Calculated properties

We ran DFT-HSE06 on orthorhombic O4SiTe (Pnma, #62) and found that its volume is 15.4 Å³/atom.
We ran vdW-DF3-opt2 on CaSnS2 (P4/nmm) and found that its volume is 23.7 Å³/atom.
We ran r²SCAN+rVV10 on orthorhombic Ga2S3 (gallium sesquisulfide) (C2221, #20) (no spin) and found that its volume is 21.1 Å³/atom. In the lab, Ga2S3 (Cc) shows a volume of 21.34 Å³/atom (294 K, diffraction).
We ran DFT-PBEsol on cubic Au3TaTe4 (P-43m, #215) and found that its volume is 29.8 Å³/atom.
We ran r²SCAN+rVV10 on hexagonal Bi3Ca5Hg (P63/mcm, #193) and found that its volume is 30.0 Å³/atom.
When orthorhombic C2LuNi (Amm2, #38) is calculated with DFT-r2SCAN, the volume is 11.4 Å³/atom.
When YAu2Si2 (I4/mmm) is calculated with DFT-PBE, the volume is 18.7 Å³/atom.
We ran r²SCAN+rVV10 on BaSrCdSb2 (Cmc21) and found that its volume is 35.0 Å³/atom.